Q: What does r2SCAN meta-GGA give for Co4MnS8 (space group C2/m)?
A: The G is 45 GPa and the E is 111 GPa.

Q: What does r2SCAN meta-GGA give for hexagonal La5ZnPb3 (space group No. 193)?
A: The net magnetic moment μ is 0.28 μ_B/atom.

When ThTi2O6 (C2/m) is measured, the highest zone-centre phonon is 765 cm⁻¹ (brannerite (monoclinic), ceramic, Raman spectroscopy).
Q: What does HSE06 hybrid DFT give for ThTi2O6 (space group C2/m) (remark: without LO-TO splitting)?
A: The ω_max(Γ) is 777 cm^-1.

Q: What does Meep, on r2SCAN give for orthorhombic Y2Pd3Sn5 (space group No. 36)?
A: The wire-grid polarization extinction ratio (PER) at 193 nm is 16.0 dB and the optical transmittance of the wire grid at a wavelength of 193 nm is 29 %.

Experiment gives Sr2NI (R-3m) a volume of 26.69 Å³/atom (150 K, diffraction).
Task: estimate the r2SCAN+rVV10 result for rhombohedral strontium nitride iodide (space group No. 166).
Answer: V/N 26.6 Å³/atom

Q: What does r2SCAN meta-GGA give for an orthorhombic Ti4BeN2(023) slab (space group No. 63)?
A: The E_vac − EF is 3.63 eV.

Q: What does r2SCAN meta-GGA give for a triclinic Fe7Co4Ga(12-1) slab (space group No. 2)?
A: The surface energy γ is 2.43 J/m^2.

Q: What does r2SCAN meta-GGA give for a trigonal Ba5Cr5O14(10-12) slab (space group No. 164)?
A: The surface energy γ is 0.87 J/m^2.

Task: estimate the r2SCAN with the coupling to phonons result for BaPdGa6 (space group P4/mmm).
Answer: Sommerfeld constant from r2SCAN with any spin-orbit coupling correction included 8.09 mJ/(mol K²)

Q: What does DD-RSH-CAM with spin-orbit coupling give for tetragonal Na2HgSiTe4 (space group No. 82)?
A: The computed smallest vertical gap relative to the band gap Eg, both from DD-RSH-CAM is 0.00 eV.

Task: estimate the r2SCAN meta-GGA result for cubic sodium thioantimonite (space group No. 198).
Answer: optical dielectric constant 4.70

Task: estimate the r2SCAN+rVV10 result for an orthorhombic TlIn2GaTe4(031) slab (space group No. 23).
Answer: surface energy γ 0.36 J/m^2

Q: What does G0W0 from r2SCAN give for Ca4PdAu (space group C2/c)?
A: The hot-electron lifetime at 2 eV (G0W0) is 4.3 fs, the single-shot GW inelastic MFP of excited electrons at 2 eV is 0.9 nm, the single-shot GW inelastic MFP of excited electrons at 5 eV is 0.2 nm, the G0W0 hole lifetime at 2 eV is 3.4 fs and the hole IMFP at 2 eV (G0W0) is 1.3 nm.

Q: What does r2SCAN meta-GGA give for monoclinic La3ZnGaGe4 (space group No. 8)?
A: The K0 is 71 GPa.

Q: What does vdW-DF-cx give for orthorhombic Rb3Ga2As2 (space group No. 71)?
A: The net magnetic moment μ is 0.00 μ_B/atom.

Q: What does r2SCAN meta-GGA give for Y4SiS3 (space group I4/mmm)?
A: The majority-minus-minority spin polarisation of the current is 0.00 %, the minimum plasma energy ħω_p over all directions is 3.93 eV, the maximum directional plasma frequency ωp,max is 4.72 eV, the ρλ is 18.9 10⁻¹⁶ Ω m², the resistivity–mean free path product along the most favorable axis is 17.2 10⁻¹⁶ Ω m² and the ρλ figure of merit along the least favorable axis is 23.5 10⁻¹⁶ Ω m².